At the HSE06 hybrid DFT level, NiPt5Cu4Ga2 (#12) (at 8 GPa) shows a volume of 13 Å³/atom.

According to HSE06 hybrid DFT, Li2AlBSe4 (I-4) has a volume of 20 Å³/atom.

According to PET-OMat-S (machine-learned potential), Cu3AlNi2O6 (#12) has a volume of 11 Å³/atom.

At the PET-MAD-S 1.6 (machine-learned potential) level, BaZnGa2Al (#119) (+1% uniaxial strain along [001]) shows a volume of 22 Å³/atom.

According to PET-OMat-S (machine-learned potential), PtCoCuAl2 (#8) has a volume of 15 Å³/atom.

According to rMS-RPBEl, MoRh2Zn (#123) has a volume of 14 Å³/atom.

According to MS-B86bl, D03 Mg3Y (#225) has a volume of 25 Å³/atom.

At the MS-B86bl level, ZrTi2Ag (#123) shows a volume of 19 Å³/atom.

At the r2SCAN+D3(BJ)-ATM level, Sc6CuAuIn4 (I4/mmm) shows a volume of 21 Å³/atom.

At the DFT (PBEsol) level, KSrRhF6 (#149) (+0.5% biaxial strain in the (11-20) plane) shows a volume of 16 Å³/atom.

At the r2SCAN meta-GGA level, Sc2AlN3 (P-3m1) (-0.5% biaxial strain in the (0001) plane) shows a volume of 10 Å³/atom.

At the DFT-LDA level, BaTiP2O8 (P-3m1) shows a volume of 14 Å³/atom.

According to mBEEF, HfNiBi (F-43m) (+3% biaxial strain in the (110) plane) has a volume of 20 Å³/atom.

According to optB88-vdW, LaYCu2S4 (#164) (+1.5% biaxial strain in the (11-20) plane) has a volume of 28 Å³/atom.

According to r2SCAN meta-GGA, CuAlSnSe4 (#82) (-2% biaxial strain in the (001) plane) has a volume of 25 Å³/atom.

At the DFT (PBEsol) level, LiZnPO4 (#82) (+1% uniaxial strain along [100]) shows a volume of 12 Å³/atom. Experiment gives unstrained LiZnPO4 (Cc) a volume of 11.97 Å³/atom (diffraction).

According to DFT (PBEsol), LiAg2La3O6 (#12) has a volume of 19 Å³/atom.

According to DFT (PBEsol), Mg3ZnGe2O8 (#166) has a volume of 10 Å³/atom.

According to HSE06 hybrid DFT, Na3Cl2Br (P-3m1) has a volume of 24 Å³/atom.

According to PET-OMAD-S (machine-learned potential), Ag3AuAl4 (#107) has a volume of 16 Å³/atom.

At the r2SCAN-L level, ZnSnPAs (#160) shows a volume of 24 Å³/atom.

At the vdW-DF-cx level, Rh2ZnAl (#225) shows a volume of 13 Å³/atom.

At the SCAN+rVV10 level, Sc2IrAg (#225) shows a volume of 18 Å³/atom.

At the DFT (PBEsol) level, YScSeS (#6) shows a volume of 20 Å³/atom.